monoclinic LaTaO4: calculated and measured properties

Static dielectric constant
- calculated, DFT (r2SCAN): 62.8
- calculated, r²SCANh: 53.3
- calculated, hybrid DFT (HSE06): 48.1
- lab: 21.2 (monoclinic P21/c, ceramic, 300 K, infrared reflectivity fit)

Electronic dielectric constant
- calculated, DFT (r2SCAN): 4.72
- calculated, r²SCAN shifted to the HSE06 gap: 4.38
- calculated, hybrid DFT (HSE06): 4.38
- calculated, r²SCANh: 4.47
- lab: 4.63 (monoclinic P21/c, ceramic, 300 K, infrared reflectivity fit)

Volume
- calculated, DFT-LDA: 13.09 Å³/atom
- calculated, DFT (r2SCAN): 13.66 Å³/atom
- calculated, MACE-MPA-0 (machine-learned potential): 13.96 Å³/atom
- calculated, r²SCAN+rVV10: 13.52 Å³/atom
- calculated, DFT (PBE): 13.95 Å³/atom
- calculated, DFT (PBEsol): 13.43 Å³/atom
- calculated, PET-OMat-S (machine-learned potential): 13.95 Å³/atom
- calculated, hybrid DFT (HSE06): 13.63 Å³/atom
- calculated, r²SCANh: 13.6 Å³/atom
- calculated, SevenNet-0 (machine-learned potential): 13.98 Å³/atom
- calculated, HSEsol: 13.29 Å³/atom
- lab: 13.63 Å³/atom (diffraction)
- lab: 13.58 Å³/atom (diffraction)
- lab: 13.59 Å³/atom (diffraction)

Highest zone-center phonon (calculated without LO-TO splitting)
- calculated, hybrid DFT (HSE06): 880 cm⁻¹
- calculated, r²SCANh: 880 cm⁻¹
- calculated, DFT (r2SCAN): 866 cm⁻¹
- lab: 832 cm⁻¹ (polycrystal, 97.5% dense, infrared reflectivity fit)